compound  symmetry  case  measured  functional  remark  volume [Å³/atom]
Mo<sub>4</sub>CoPt<sub>2</sub>Ni  No. 38  -  -  PBEsol  -  14
Ti<sub>2</sub>V<sub>4</sub>Pd<sub>3</sub>  No. 42  -  -  SevenNet-l3i5 (machine-learned potential)  -  15
AgCuZn<sub>4</sub>  No. 12  -  -  r2SCAN  -  14
TiAl3-type Pd<sub>3</sub>In  No. 139  biaxial ε<sub>∥</sub> = -1%, (001) plane  -  r2SCAN  -  16
Co<sub>6</sub>Al<sub>5</sub>Si  No. 65  -  -  HSE06  doubtful  11
Pt<sub>8</sub>SeS<sub>7</sub>  No. 1  -  -  GFN1-xTB (tight binding)  -  18
Y2Cu4Bi5  I4/mmm  -  -  PET-OMAD-S (machine-learned potential)  -  22
CoPd<sub>3</sub>  No. 166  at 15 gigapascals  -  PBEsol  -  13
RhFe<sub>7</sub>  No. 225  -  -  r2SCAN+rVV10  -  12
La<sub>9</sub>Co<sub>2</sub>Sn<sub>3</sub>  No. 164  -  -  PBEsol  -  29
MnMo<sub>5</sub>  No. 65  -  -  PBEsol  not the ground state  15
TiTaCu<sub>5</sub>Pt  No. 25  biaxial ε<sub>∥</sub> = -1.2%, (001) plane  -  r2SCAN  -  13
TiNb<sub>3</sub>C<sub>2</sub>P<sub>2</sub>  No. 156  -  -  HSE06  -  13
NbVN  No. 129  -  -  r2SCAN  -  12
Y2Pt2In  P4/mbm  -  -  r2SCAN+SOC  -  22
SrGe<sub>3</sub>Te<sub>4</sub>  No. 6  -  -  PBEsol  -  28
BClBrI  No. 11  biaxial ε<sub>∥</sub> = +0.5%, (010) plane  -  PET-MAD-S 1.6+D3(BJ) (machine-learned potential)  -  32
GaBP<sub>2</sub>  No. 156  -  -  PET-MAD-S 1.6 (machine-learned potential)  -  16
Ag<sub>3</sub>Sn  No. 225  -  Ag3Sn (Pmmn): volume = 18.49 Å³/atom (diffraction)  PBEsol  -  18
Cu<sub>4</sub>CdHgSn<sub>2</sub>Te<sub>8</sub>  No. 38  -  -  r2SCAN  -  30
Ga<sub>2</sub>AlPAs<sub>2</sub>  No. 44  biaxial ε<sub>∥</sub> = -3%, (010) plane  -  PBEsol  -  21
InCuSn<sub>8</sub>  No. 21  -  -  PBEsol  -  25
Cu<sub>2</sub>SnSiF<sub>12</sub>  No. 2  -  -  SevenNet-0 (machine-learned potential)  -  13
LuAgO<sub>2</sub>  No. 194  -  -  WC  -  15
Mg6BiSbN  F-43m  +1% biaxial strain in the (001) plane  -  SG4  -  20
Hg<sub>2</sub>Tl<sub>4</sub>SeS  No. 10  -  -  r2SCAN  -  32
Sb<sub>2</sub>CrO<sub>2</sub>S<sub>3</sub>  No. 139  opposite spins on successive (101) layers  -  PBEsol  -  16
Rb<sub>2</sub>CdSnTe<sub>4</sub>  No. 121  -  -  PBEsol  -  35
hexagonal GST225  No. 164  -  -  r2SCAN+rVV10  -  30
GdF<sub>3</sub> (gadolinium(III) fluoride)  No. 176  -  -  PET-OMat-S+D3(BJ) (machine-learned potential)  -  14
Fe<sub>6</sub>BGe<sub>2</sub>  No. 189  -  -  HSE06  doubtful  12
BaHfAsPO8  Cm  +2.4% biaxial strain in the (100) plane  -  PBEsol  -  16